Simulation summary

* wurtzite GaN alloyed with Sc at 41.7% of cation sites, where Sc-containing and Sc-free basal cation planes alternate, Ga$_{28}$Sc$_{20}$N$_{48}$ cell at its equilibrium lattice parameters: r2SCAN unit-cell dimension a 3.332 Å, lattice constant c 5.252 Å
* zb-GaN:In with In on 8.33% of cation sites, fully relaxed, single Ga$_{44}$In$_{4}$N$_{48}$ SQS: r²SCAN+rVV10 (remark: not checked against measurements) unit-cell dimension a 4.530 Å
* wurtzite Ga$_{0.75}$Sc$_{0.25}$N alloyed with B at 2.08% of the cation sites, fully relaxed, single Ga$_{35}$Sc$_{12}$BN$_{48}$ SQS: HSE06 (remark: not checked against measurements) unit-cell dimension a 3.262 Å, lattice constant c 5.172 Å
* wurtzite Al$_{0.67}$Sc$_{0.33}$N alloyed with Gd at 4.17% of the cation sites, fully relaxed, single Al$_{30}$Sc$_{16}$Gd$_{2}$N$_{48}$ SQS: PBEsol (remark: not checked against measurements) unit-cell dimension a 3.303 Å, lattice constant c 4.984 Å
* Zr$_{5}$ZnSb$_{3}$ (P6$_{3}$/mcm, No. 193): r2SCAN length of lattice vector a 8.636 Å, lattice parameter c 5.849 Å; vs expt.: a = 8.607, c = 5.836 Å (Mn5Si3 type, Zn-filled)
* rock salt AlN with In on 33.3% of the cation sites, stress-free, one quasi-random Al32In16N48 cell: r²SCAN+rVV10 (remark: not checked against measurements) unit-cell dimension a 4.282 Å
* (La, P) co-doped anatase TiO$_{2}$ (1 La_Ti + 1 P_Ti in 8 f.u.), relaxed to zero stress, lowest-energy configuration sampled, SG P1, axes as in ideal anatase, a ≤ b: r²SCAN+rVV10 (remark: not checked against measurements; the anatase cell is probably only metastable; the anatase cell is partly reconstructed) length of lattice vector a 3.824 Å, b-axis length 3.873 Å, lattice parameter c 10.255 Å, V per formula unit 37.75 Å^3, maximum angular distortion of the unit cell from 90° 4.9 °
* SrTiO$_{3}$ in the perovskite structure with 1 La and 1 Al substituting for Sr and Ti, respectively, per 4 f.u., lowest-energy configuration found, (001) film under -2% biaxial strain, space group P2, pseudocubic axes with a ≤ b: PBEsol (remark: not checked against measurements; for one orientation of the dopants) length of lattice vector a 3.783 Å, b-axis length 3.783 Å, lattice parameter c 3.939 Å, V per formula unit 56.35 Å^3, average bond angle at the anions bridging octahedra 169.9 °
* coherent rutile TiO$_{2}$/SnO$_{2}$ multilayer with periodic (110) stacking, 1/3 cation-plane stacking, zero stress, Pm symmetry, ideal rutile axes a ≤ b: r²SCAN+rVV10 (remark: not checked against measurements) length of lattice vector a 4.722 Å, b-axis length 4.722 Å, lattice parameter c 3.145 Å, V per formula unit 35.06 Å^3, maximum angular distortion of the unit cell from 90° 0.5 °
* rock salt GaN with Ca on 8.33% of the cation sites and Zr on 8.33% of the cation sites, stress-free, one quasi-random Ga40Ca4Zr4N48 cell: LDA (remark: not checked against measurements) unit-cell dimension a 4.340 Å
* LaAuSb (P6$_{3}$/mmc, No. 194): r2SCAN (remark: without dispersion, so weakly bound layers or chains may lie too far apart) length of lattice vector a 4.680 Å, lattice parameter c 17.168 Å; vs expt.: a = 4.638, c = 16.831 Å (YPtAs-type hexagonal, 298 K, synchrotron powder XRD)
* wurtzite GaN with Ca on 16.7% of the cation sites and Si on 16.7% of the cation sites, stress-free, one quasi-random Ga32Ca8Si8N48 cell: r2SCAN (remark: not checked against measurements) unit-cell dimension a 3.241 Å, lattice constant c 5.217 Å